Q: What does DFT (r2SCAN) give for WNaN2 in P63/mmc?
A: The atomic volume is 11 Å^3/atom.

Task: estimate the DFT (r2SCAN) result for RhRe3Hf2 in P63/mmc.
Answer: atomic volume 17 Å^3/atom

Q: What does r²SCAN+rVV10 give for Hf2SiTe2 in R3m?
A: The atomic volume is 26 Å^3/atom.

Q: What does DFT (PBEsol) give for NaBO2 in P21/c?
A: The atomic volume is 11 Å^3/atom.
When NaBO2 (R-3c) is measured, the volume is 11.08 Å³/atom (diffraction).